crystal & symmetry & case & functional & remark & result & measured \\
\hline
SbSeS & Cm, No. 8 & - & r2SCAN+rVV10 & - & calculated energy band gap 1.14 eV & - \\
Ti4V2CN & P-3m1 & - & GGA-PBEsol & - & density of states within about 0.2 eV of the Fermi energy 1.135 states/eV per atom & - \\
BaSrCdSb2 & Cm, No. 8 & - & PBEsol+D3(BJ) & - & formation enthalpy -0.87 eV per atom & - \\
Zn2RhCu & P4mm, No. 99 & - & r²SCAN & - & formation enthalpy -0.17 eV per atom & - \\
WPtCu & P4/nmm & - & GGA-PBEsol & - & min. optical phonon freq. at Γ (imag. as negative) 53.53 1/cm & - \\
CaTl2I4 & C2/m, No. 12 & under uniaxial strain of -1.2% in the [010] direction & HISS & - & calculated direct gap Eg,dir 3.759 eV & - \\
Cu2Sb-type MnAlGe & - & uniaxial strain ∥ [001]: +2%, transverse dimensions constant & vdW-DF-cx & - & density of states within about 0.2 eV of the Fermi energy 0.422 states/eV per atom; near-EF spin polarization 11.60 %; maximum spin magnetic moment on a single atom 2.254 μ_B & unstrained MnAlGe (P4/nmm): ordered moment = 1.4 μB (powder, for Mn, neutron diffraction) \\
RbMgH2F & P4/mmm, No. 123 & under uniaxial strain of +2.25% in the [110] direction & PBEsol+D4 & - & min. optical phonon freq. at Γ (imag. as negative) 146.0 1/cm; orientationally averaged electronic relative permittivity εr,∞ 3.145; orientationally averaged refractive index in the long-wavelength limit 1.773 & - \\
ZnLaSn & P4/nmm & on the lattice of MgLaSn & GGA-PBEsol & - & phonon-limited in-plane resistivity ρab at room temperature 87.83 μΩ-cm; c-axis electron-phonon resistivity at room temperature 214.1 μΩ-cm; electron-phonon mass enhancement parameter λ 0.920; mean free path of electrons at room temperature 2.001 nm & - \\
YInCu2Te4 & P2/m, No. 10 & - & HSE & - & volume per atom 28.4 Å³ per atom & - \\
PtPdCd & C2/m, No. 12 & - & GGA-PBEsol & - & θD from the mean sound velocity 257.0 K & - \\
Ti3Si & I4/mmm & - & HSE & - & min. optical phonon freq. at Γ (imag. as negative) 197.0 1/cm & - \\
TiSiO4 & Cmmm, No. 65 & at a pressure of 5 GPa & vdW-DF3-opt1 & - & volume per atom 9.0 Å³ per atom & - \\
Sr2ScBiO6 & I4/m, No. 87 & - & MACE-MPA-0 (machine-learned potential) & without LO-TO splitting & maximum zone-center phonon frequency (no LO-TO splitting) 689 1/cm & - \\
CaZn2 & Fd-3m & - & HSE12s & - & volume per atom 21.1 Å³ per atom & - \\
Cu2ZnSiS4 & Pmn2_1, No. 31 & at a pressure of 5 GPa & r²SCAN & - & min. optical phonon freq. at Γ (imag. as negative) 62.13 1/cm; orientationally averaged electronic relative permittivity εr,∞ 6.779; orientationally averaged refractive index in the long-wavelength limit 2.604 & - \\
Ba2CrNbSO5 & I4mm, No. 107 & - & LDA & not the ground state; doubtful: it includes the strain energy of another functional's geometry & formation enthalpy -2.77 eV per atom & - \\
Cs2K2ZnBi2 & R-3m, No. 166 & - & LDA & - & min. optical phonon freq. at Γ (imag. as negative) 19.62 1/cm & - \\
AlNbO4 & Cmmm, No. 65 & - & LDA & - & harmonic average of the effective mass of holes over crystal directions 1.643 mₑ & - \\
Cu2CdSnSeTe3 & Cm, No. 8 & - & r2SCAN+SOC & - & density of states within about 0.2 eV of the Fermi energy 0.026 states/eV per atom & - \\
Mg2Zn4Se5Te & P3 & - & r²SCAN & - & formation enthalpy -0.99 eV per atom & - \\
CaZnSi & Imma, No. 74 & - & GGA-PBEsol & without LO-TO splitting & maximum zone-center phonon frequency (no LO-TO splitting) 271 1/cm & - \\
Li3TaSe2Te2 & Cmm2, No. 35 & - & HISS & - & speed of sound (shear waves, polycrystal) 1.188 km s⁻¹; θD from the mean sound velocity 121.4 K & - \\
BaPtCuZn & R3m, No. 160 & - & AM05 & - & volume per atom 22.1 Å³ per atom & - \\